## Ga5AlN6 (P3m1), -2.4% biaxial strain in the (10-10) plane
HSE06@PBE results
calculated band-gap energy: 3.39 eV

## calcium titanium tin oxide (Ca2TiSnO6) (#123), at 12 GPa
GLLB-SC results
remark: doubtful
hole eff. mass (directional harmonic avg.): 1.110 mₑ

## PbHfH6 (C2/m)
RPBE results
volume: 9.4 Å³ per atom

## titanium nickel silicide (TiNiSi4) (#166), +1% uniaxial strain along [11-20], other dimensions held
DFT (PBE) results
density of states within about 0.2 eV of the Fermi energy: 0.348 states/eV per atom

## FHfN (#2)
HSE06@PBE results
calculated minimum direct band gap: 4.325 eV

## B27 iron monoboride, +0.8% biaxial strain in the (001) plane
BLYP results
density of states within about 0.2 eV of the Fermi energy: 0.811 states/eV per atom
spin polarisation of the electronic states near the Fermi level: -75.22 %
max. atomic spin moment ms: 1.194 μB
measured: unstrained FeB (Pnma): ordered moment 1.1 μB (for Fe, 4 K, magnetisation)

## ordered CdSe0.5Te0.5 (#166)
BLYP results
ΔEf: -0.40 eV atom⁻¹

## Br2CdHNa (#47), at 5 GPa
HSE06@PBE results
calculated band-gap energy: 2.47 eV